First-principles data

Q: What does PBEsol give for K3TeH (Pm-3m)?
A: The average volume per atom is 29.2 Å³ per atom.

Q: What does PET-OMat-S (machine-learned potential) give for hexagonal close-packed Ti?
A: The average volume per atom is 17.3 Å³ per atom.
When it is measured, the volume is 17.66 Å³/atom (diffraction).

Task: estimate the PBEsol result for Hf2BO (R-3m).
Answer: average volume per atom 12.6 Å³ per atom

Task: estimate the PET-OMat-S (machine-learned potential) result for ordered Ge0.5Si2.5PN3 (Pm).
Answer: average volume per atom 13.5 Å³ per atom